Computed values

BaWFeP2 (100) surface (No. 119), 5.8 Å thick by DFT-LDA -> magnetic moment 0.31 Bohr magnetons per atom
La3IrNi2Zn3, (10-10)-oriented film, ~12 Å thick, indexed on the ordered crystal's axes, outermost La replaced by Pr by GGA-PBEsol -> magnetic moment 0.27 Bohr magnetons per atom
LiEuO2 (100) surface (No. 62), 5.6 Å thick by GGA-PBEsol -> magnetic moment 1.50 Bohr magnetons per atom
TlCrVI6 (P312), (11-20) surface, 10.6 Å film by GGA-PBEsol -> magnetic moment 0.67 Bohr magnetons per atom
PdFe5Pt (No. 8) by r²SCAN -> magnetic moment 2.18 Bohr magnetons per atom
MnCu3Al6 (P3m1) by HSE12s -> magnetic moment 0.28 Bohr magnetons per atom
Nb3ReSe8 (No. 8) by rVV10 -> magnetic moment 0.07 Bohr magnetons per atom
Cs2IrBr5 (No. 123) by optB88-vdW -> magnetic moment 0.07 Bohr magnetons per atom
Co2Ag (10-11) surface (No. 164), 4.5 Å thick by r²SCAN -> magnetic moment 1.28 Bohr magnetons per atom
WCo4Al (10-10) surface (No. 164), 4.0 Å thick by WC -> magnetic moment 0.91 Bohr magnetons per atom
Fe2Pd3Au (P4/mmm), (110) surface, 3.9 Å film by DFT-LDA -> magnetic moment 1.23 Bohr magnetons per atom
CoNiCu4 (11-20) surface (No. 156), 6.2 Å thick by r²SCAN -> magnetic moment 0.44 Bohr magnetons per atom
Sc5MnCu4 (110) surface (No. 123), 6.7 Å thick by GGA-PBEsol (remark: doubtful) -> magnetic moment 0.23 Bohr magnetons per atom
NpPd2Ge2 (100) surface (No. 139), 4.1 Å thick by GGA-PBEsol -> magnetic moment 0.83 Bohr magnetons per atom
NbWV2S5Te3 (No. 6) by HSE06+D3(BJ) (remark: doubtful: the run may have ended in a false, metastable or unconverged electronic or spin state) -> magnetic moment 0.16 Bohr magnetons per atom
Fe4Ni (10-11) surface (No. 166), 8.4 Å thick by r²SCAN -> magnetic moment 2.46 Bohr magnetons per atom
Cu4MnSe4 (001) surface (No. 121), 5.6 Å thick by GGA-PBEsol -> magnetic moment 0.33 Bohr magnetons per atom
Ti2Ag3 (No. 139) by GGA-PBEsol -> magnetic moment 0.26 Bohr magnetons per atom
AuCu3-type TmIn3 by LDA+U+SOC -> magnetic moment 0.20 Bohr magnetons per atom
UIrSi3 (100) surface (No. 107), 6.2 Å thick by GGA-PBEsol -> magnetic moment 0.45 Bohr magnetons per atom
CeCoSb2 (No. 129) by r²SCAN -> magnetic moment 0.49 Bohr magnetons per atom
brucite-type H2CoO2, atomically thin sheet, 1 ML by rMGGAC -> magnetic moment 0.60 Bohr magnetons per atom
MnAuAg (110) surface (No. 107), 11.7 Å thick by r²SCAN -> magnetic moment 1.45 Bohr magnetons per atom
EuAuAs (No. 194) by HSE -> magnetic moment 2.33 Bohr magnetons per atom; vs measured: saturation moment per atom 2.4 μB (in a saturating field, in the basal plane, 1.7 K, magnetisation isotherm)